DFT results

DFT (LDA) predicts that MoCo (No. 123) (remark: without LO-TO splitting) has a highest Γ-point phonon frequency of 241 1/cm.
DFT-HSE06 predicts that Ca4PCl5 (No. 12) (-1% [100] uniaxial strain) has a calculated direct gap Eg,dir of 2.877 eV.
DFT-PBEsol gives BaSr3Cl4Br4 (No. 107) (remark: doubtful) a hole eff. mass (directional harmonic avg.) of 0.932 m_0.
DFT-PBEsol gives Si4C3Ge (No. 25) (external pressure of 6 GPa) a lowest ω_opt(Γ) (< 0 if imaginary) of 136.5 1/cm.
DFT-r2SCAN predicts that ordered Hf0.5Ti0.5O2 (No. 109) (+1.2% [001] uniaxial strain) has an E_strained − E_unstrained of 2.037 meV per atom and a uniaxial stress σ (positive in tension) of 4.704 GPa.
DFT-PBEsol predicts that Hf3PtAl3Si2 (No. 189) has an electron-phonon resistivity at 300 K of 135.5 μΩ·cm.
DFT-r2SCAN predicts that RbMgInBr6 (No. 149) has a ΔEf of -1.60 eV per atom.
PET-OMAD-S (machine-learned potential) predicts that HgPbSn2Te4 (No. 10) has a volume per atom of 30.6 Å³/atom.
DFT (LDA) gives Cs2AgRhCl6 (No. 225) a calculated direct gap Eg,dir of 0.396 eV.
DFT-HSE06 predicts that Hf2N (No. 141) (remark: without LO-TO splitting) has a highest Γ-point phonon frequency of 545 1/cm.
rVV10 gives Mo2O2I7Br (No. 1) an electronic DOS in a window of about ±0.4 eV centered on the Fermi energy of 0.591 states/eV per atom.
PBEsol+DMFT gives TiP4 (No. 12) a maximum dynamically screened moment of a d shell in the paramagnetic state of 0.367 μ_B, a largest instantaneous d-electron local moment of 1.664 μ_B and a quasiparticle mass enhancement of 1.346.
Measurements on unstrained AgGaS2 (I-42d) find a volume of 21.15 Å³/atom (diffraction). DFT-HSE06 predicts that chalcopyrite AgGaS2 (I-42d) (+1.5% biaxial strain in the (110) plane) has a volume per atom of 22.1 Å³/atom.
DFT-PBEsol gives LaSeF (No. 187) a hole eff. mass (directional harmonic avg.) of 0.482 m_0, a Hill-averaged shear modulus GH of 44.26 GPa, an isotropic Young's modulus in the Voigt–Reuss–Hill (VRH) scheme of 113.8 GPa, a single-crystal elastic constant C11 of 172.0 GPa and a single-crystal elastic constant C12 of 90.61 GPa.
SevenNet-0 (machine-learned potential) predicts that Sc4PS4 (No. 87) has a bulk modulus K of 73 GPa.
DFT-PBEsol predicts that LiYNiSi (F-43m) has a bulk modulus K of 105 GPa.